Simulation summary

## SnGeSi4 [C2221, No. 20]
r2SCAN results
hole effective mass m_h* harmonically averaged over directions: 0.167 m_0
GeSi2–SnSi2 mixing energy (I-4m2 endmembers as reference): 7.934 meV atom⁻¹

## Hf2CN [P-3m1, No. 164], Va_Hf×, 36-atom supercell
PBEsol results
mean density of states in a window of roughly ±0.4 eV centred on E_F: 0.301 states/eV per atom

## Zr2CS MAX phase [P63/mmc], (11-20) surface, 3.4 Å film
PBE results
work function Φ: 3.99 eV

## ordered Na0.5Li0.5TaO3 [R3, No. 146]
HSE06@PBE results
calculated widest band gap in the vicinity of the Fermi level: 6.446 eV
calculated energy gap between occupied and unoccupied states: 6.446 eV

## cesium lead bromide [Pnma, No. 62], (010) surface, thickness t = 9.0 Å
LDA results
calculated energy gap: 3.01 eV

## B2NP [R3m, No. 160]
PBEsol results
remark: doubtful: the gap is so narrow that the bands may be inverted
hole effective mass m_h* harmonically averaged over directions: 0.302 m_0

## indium gallium aluminum phosphide InGa2Al3P6 [Pm, No. 6], Ge_Ga (site 2 of 2), sublattice concentration 1/4
PBEsol results
unit-cell edge length a: 5.494 Å
unit cell dimension b: 3.944 Å
unit-cell edge length c: 11.72 Å
mean distance between the dopant and its 4 nearest neighbours: 2.413 Å
ΔV/V (per-atom volumes): 0.392 %

## hexagonal indium nitride, (11-20) surface, thickness t = 7.0 Å
HSE06 results
E_vac − E_CBM: 4.50 eV
experiment: InN (P63mc): electron affinity 5.7 eV

## rock-salt calcium selenide [Fm-3m, No. 225], Pb_Ca, sublattice concentration 1/16
SevenNet-l3i5 (machine-learned potential) results
substitution energy E_sub: 3.08 eV

## ordered MgSn0.5Si0.5N2 [I-4, No. 82]
PBE results
calculated E_g^dir: 2.351 eV

## intermetallic LiMg2Sn [Cm, No. 8], (010) surface, thickness t = 8.1 Å
LDA results
average distance from each atom to its closest neighbor: 2.869 Å
film thickness t from the outermost nuclear positions: 8.293 Å
minimum nearest-neighbour distance: 2.554 Å

## molybdenum ditelluride, Mo_Te× in a sheet, 36-atom host supercell, Mo-rich regime
PBEsol results
ΔE_f: 3.88 eV

## BSbO4 [I-4, No. 82]
r2SCAN results
unit-cell edge length a: 4.750 Å
unit-cell edge length c: 6.992 Å
theoretical density: 4.139 g/cc
average distance from each atom to its closest neighbor: 1.541 Å
minimum nearest-neighbour distance: 1.472 Å

## ordered Sn0.25Si0.75C [P3m1, No. 156], (11-20) surface, thickness t = 6.4 Å
LDA results
E_vac − E_CBM: 4.72 eV

## indium gallium arsenide InGa2As3 [P21, No. 4], Ge_Ga (site 1 of 2), sublattice concentration 1/8
r2SCAN results
remark: doubtful: it includes the strain energy of another functional's geometry
substitution energy E_sub: 1.43 eV

## Cu3Sn [P63/mmc], Pb substituting for Sn, 16.7% Pb
r2SCAN results
unit-cell edge length a: 5.546 Å
unit-cell edge length c: 4.281 Å
mean distance between the dopant and its 12 nearest neighbours: 2.808 Å
ΔV/V (per-atom volumes): 1.227 %

## ordered W0.5Mo0.5Te2 [Pm, No. 6], Sb_Te (site 4 of 8), sublattice concentration 1/16
PBE results
remark: doubtful: the k-mesh, or the interpolation on it, may be too coarse
mean density of states in a window of roughly ±0.4 eV centred on E_F: 0.327 states/eV per atom

## GaBP2 [R3m, No. 160], (11-20) surface, thickness t = 7.0 Å
MACE-MPA-0+D3(BJ) (machine-learned potential) results
surface energy per unit area: 0.76 J/m^2

## calcium vanadium arsenide CaV2As2 [P-3m1, No. 164]
PBE results
unit-cell edge length a: 3.948 Å
unit-cell edge length c: 7.310 Å
theoretical density: 4.911 g/cc
average distance from each atom to its closest neighbor: 2.588 Å
minimum nearest-neighbour distance: 2.493 Å

## ordered Hf0.5Zr0.25Ti0.25O2 [I-42m, No. 121], Va_O× (4-fold site), 24-site supercell, all Δμ = 0 relative to the elemental phases
SevenNet-0 (machine-learned potential) results
ΔE_f: 5.83 eV

## ordered TaGe0.5Si1.5 [Amm2, No. 38], (010) surface, thickness t = 9.3 Å
PBEsol results
work function Φ: 4.21 eV

## molybdenum trioxide [P4/nmm, No. 129]
PET-OMat-S (machine-learned potential) results
atomic volume: 14.6 A^3/atom
experiment: MoO3 (Pnma): volume 12.68 Å³/atom (293 K, diffraction)

## rock-salt thallium bromide
LDA results
calculated widest band gap in the vicinity of the Fermi level: 2.088 eV
calculated energy gap between occupied and unoccupied states: 2.088 eV
experiment: TlBr (Pm-3m): band gap 2.68 eV

## HfZrO4 [Cmmm], (010) surface, 6.9 Å film
PBEsol results
valence band maximum below the vacuum level: 7.33 eV

## ordered Sc0.5Al0.5N [P3m1, No. 156], Cu_i×, 36-atom supercell
r2SCAN results
remark: doubtful
cell spin magnetic moment: 1 μ_B

## Heusler VCo2Sn
PBE results
atomic volume: 13.6 A^3/atom
experiment: volume 13.46 Å³/atom (diffraction)

## La2Rh2Cd [P4/mbm], (100) surface, 11.4 Å film
r2SCAN results
remark: doubtful: it includes the strain energy of another functional's geometry
surface energy per unit area: 1.01 J/m^2

## iridium nickel germanide IrNiGe2 [P21/m, No. 11]
PBE results
mean density of states in a window of roughly ±0.2 eV centred on E_F: 0.276 states/eV per atom

## BiSbSeTe2, ultrathin sheet
HSEsol results
valence band maximum below the vacuum level: 5.44 eV

## BaZnOS [Cmcm], (100) surface, 5.9 Å film
optB88-vdW results
E_vac − E_CBM: 2.11 eV

## ordered Zr0.5Hf0.5N [P4/mmm, No. 123]
PBEsol results
mean density of states in a window of roughly ±0.2 eV centred on E_F: 0.300 states/eV per atom
⟨v_F⟩: 10.43 10⁵ m/s

## intermetallic VAg3 [Pm-3m, No. 221], (111) surface, thickness t = 7.2 Å
PBE results
average distance from each atom to its closest neighbor: 2.876 Å
film thickness t from the outermost nuclear positions: 4.768 Å
minimum nearest-neighbour distance: 2.842 Å